HfNbCN in R3m, under uniaxial strain of -1.5% in the [0001] direction; DFT (PBE); density of states N(E) averaged over approximately E$_F$ ± 0.2 eV 0.339 states/eV per atom; average v$_F$ 6.586 10⁵ m/s; energy relative to the unstrained structure 3.020 meV per atom; uniaxial stress (tension positive) -5.482 GPa
2H-CuGaO$_2$, (0001) plane strained biaxially by +3%, remaining dimensions unchanged; DFT (PBEsol); energy relative to the unstrained structure 19.61 meV per atom; mean in-plane stress σ$_∥$ (positive = tensile) 8.829 GPa
molybdenum tungsten selenide (MoWSe$_4$) in P$\bar{6}$m2; rev-vdW-DF2; density ρ 8.021 g/cc; mean distance to the closest neighbouring atom 2.543 Å; unit-cell edge length a 3.302 Å; unit-cell edge length c 13.06 Å; mean bond length between the W site and its 6 nearest neighbours 2.546 Å
SiO$_2$ in P6$_2$22; DFT (PBE); calculated electronic band gap 5.52 eV; vs experiment: SiO2 (phase not stated): band gap = 9.0 eV (300 K)
SnGe$_4$STe$_4$ in R3m, under biaxial strain of +1.6% in the (0001) plane; rev-vdW-DF2; unit-cell edge length a 4.259 Å; unit-cell edge length c 52.50 Å; density ρ 5.750 g/cc; mean distance to the closest neighbouring atom 2.852 Å; minimum distance from Te to its nearest neighbors 2.869 Å; d$_{max}$ from Te to its first coordination shell 3.214 Å
Sb2S3, sheet, +1.5% biaxial strain in its plane; optB88-vdW; ionization energy 5.68 eV
strontium titanium niobium selenide (Sr$_2$TiNbSe$_6$) in P4/mmm; WC; calculated electronic band gap 0.00 eV
AgPbF6 in P-1; PW91; density of states N(E) averaged over approximately E$_F$ ± 0.2 eV 0.507 states/eV per atom
PbVCSn in P3m1, at the lattice parameters of PbSiCSn; DFT (PBE); calculated electronic band gap 0.00 eV
scandium copper indium oxide (ScCu$_2$InO$_4$) in P312, at the lattice parameters of ScCu$_2$GaO$_4$; PW91; calculated electronic band gap 1.60 eV
LiFePO$_4$ in R$\bar{3}$; PET-OMat-S (machine-learned potential) (remark: not the ground state); G$_{VRH}$ 22.03 GPa; E$_{Hill}$ 60.31 GPa; c$_{11}$ 147.4 GPa; c$_{12}$ 57.17 GPa; c$_{13}$ 41.68 GPa; c$_{33}$ 120.4 GPa
Co2RuSi6 in P-3m1; PET-OMat-S (machine-learned potential); lowest zone-center optical phonon frequency (negative if imaginary) 104.0 cm-1
Ge$_4$S$_3$Se$_5$ in C2, under biaxial strain of -1% in the (001) plane; DFT-LDA; calculated direct gap E$_g$,dir 1.650 eV
Li3Pt in Fm-3m; DFT (PBEsol) (remark: without LO-TO splitting); highest optical phonon frequency at Γ 415 cm-1
potassium indium hafnium oxide (KInHf$_2$O$_6$) in P4/mmm, under an applied pressure of 5 GPa; r2SCAN meta-GGA; unit-cell edge length a 4.025 Å; unit-cell edge length c 8.032 Å; density ρ 7.744 g/cc; mean distance to the closest neighbouring atom 2.159 Å; minimum distance from In to its nearest neighbors 2.625 Å; d$_{max}$ from In to its first coordination shell 2.846 Å
RuCo in R-3m, on the lattice of RuIr; DFT-LDA; net magnetization 0.55 μB per atom
AlBN$_2$ in P3m1, under uniaxial strain of -2% in the [11$\bar{2}$0] direction; GW (G0W0@PBE); calculated electronic band gap 5.40 eV
lead zinc sulfide (PbZnS$_2$) in P3m1; DFT (PBE); static dielectric constant 10.9
SiSn in Amm2; r2SCAN meta-GGA; E$_f$ 0.45 eV per atom
Ta2VSi6 in C222, +3% biaxial strain in the (001) plane; DFT (PBE); d$_{max}$ from Si to its first coordination shell 2.958 Å; strain along the (001) plane normal -0.992 %
WZ AlAs; DFT (PBEsol); static dielectric constant 11.5; vs experiment: AlAs (zincblende, F-43m): static permittivity = 10.1 (300 K)
InAlPSb in Pmm2, at the lattice parameters of GaAlPSb; DFT (PBEsol); calculated direct gap E$_g$,dir 0.523 eV
Ta5MoC6 in C2/m, at 5 GPa; DFT (PBEsol); density of states N(E) averaged over approximately E$_F$ ± 0.4 eV 0.339 states/eV per atom
Sn$_2$F$_3$I in Cmcm, under uniaxial strain of +0.5% in the [100] direction; DFT (PBEsol); unit-cell edge length a 4.289 Å; b-axis lattice constant 13.51 Å; unit-cell edge length c 9.027 Å; density ρ 5.353 g/cc; mean distance to the closest neighbouring atom 2.392 Å; minimum distance from I to its nearest neighbors 3.492 Å; vs experiment: Sn2F3I (Cmcm): a = 4.371, b = 13.502, c = 9.34 Å (diffraction, on the paper's own axes)
yttrium scandium indium nitride (YSc$_4$InN$_6$) in Amm2, under biaxial strain of +2.4% in the (001) plane; r2SCAN meta-GGA; d$_{max}$ from In to its first coordination shell 2.365 Å; strain along the (001) plane normal -2.862 %
zinc scandium aluminum oxide (Zn$_2$ScAl$_3$O$_8$) in R$\bar{3}$m; HSE06 hybrid DFT; calculated electronic band gap 5.45 eV
Co7Ge4 in P-6m2; PW91; net magnetization 0.28 μB per atom
ruthenium iron sulfide (RuFeS$_4$) in P2/m, under biaxial strain of +0.5% in the (010) plane; DFT (PBEsol); unit-cell edge length a 4.478 Å; b-axis lattice constant 3.443 Å; unit-cell edge length c 5.505 Å; density ρ 5.579 g/cc; mean distance to the closest neighbouring atom 2.244 Å; minimum distance from Fe to its nearest neighbors 2.219 Å
zirconium titanium molybdenum carbide (ZrTiMoC) in P$\bar{6}$m2; DFT (PBEsol); volume per atom 14.5 Å3/atom
lanthanum titanium iron oxide (La$_2$TiFeO$_6$) in P4/mmm; PW91 (remark: doubtful: it includes the strain energy of another functional's geometry); E$_f$ -3.05 eV per atom
scandium indium yttrium nitride (Sc$_4$In$_3$YN$_8$) in Pm, under biaxial strain of +1.6% in the (001) plane; r2SCAN meta-GGA; volume per atom 12.6 Å3/atom
copper tin oxide (CuSnO$_2$) in P4mm; DFT-LDA (remark: doubtful); density of states N(E) averaged over approximately E$_F$ ± 0.2 eV 0.361 states/eV per atom